CdMn2O4 in I41/a (on the lattice of MgMn2O4) was studied in r²SCAN, where its net spin moment equals 1.14 μB per atom.
Within BLYP, MnZnPI in Cm, No. 8 (biaxially strained by +2.25% in the (010) plane) is found to have a net spin moment of 0.00 μB per atom.
FeCo₂Ni in P4/mmm, No. 123 was studied in DFT-LDA, where its net spin moment equals 1.52 μB per atom.
Within HSE, Cs₂NaCoF₆ in Fm3̄m, No. 225 is found to have a net spin moment of 0.40 μB per atom.
Ba2RuSnO6 in Fm-3m (at 6 GPa) was studied in GGA-PBEsol, where its net spin moment equals 0.20 μB per atom.
VSnS4 in Cmmm (at 2 GPa) was studied in GGA-PBE, where its net spin moment equals 0.18 μB per atom.
Within DFT-LDA, copper iron selenide in R3̄m, No. 166 (initial structure: R3̄m) is found to have a net spin moment of 0.72 μB per atom.
Experimentally, Y2Mn2O7 (Fd-3m) has a saturation moment per atom of 0.4818 μB (powder, 5 K, magnetization versus field). Within r²SCAN, Y2Mn2O7 in Fd-3m (spins ferromagnetic) is found to have a net spin moment of 0.55 μB per atom.
Within r²SCAN, PdCrO₂ in C2/m, No. 12 (+3% axial strain in the [010] direction) is found to have a net spin moment of 0.00 μB per atom.
ZnMn₂S₄ in Fd3̄m, No. 227 was studied in GGA-PBEsol, where its net spin moment equals 0.57 μB per atom.
Within LAK, ZnMnTe₂ in Pmmm, No. 47 (at the lattice parameters of CdMnTe₂) is found to have a net spin moment of 0.00 μB per atom.
Measurements on CoPd (phase not stated) find a saturation moment per atom of 1.16 μB. Within GGA-PBE, CoPd in P6̄m2, No. 187 is found to have a net spin moment of 1.08 μB per atom.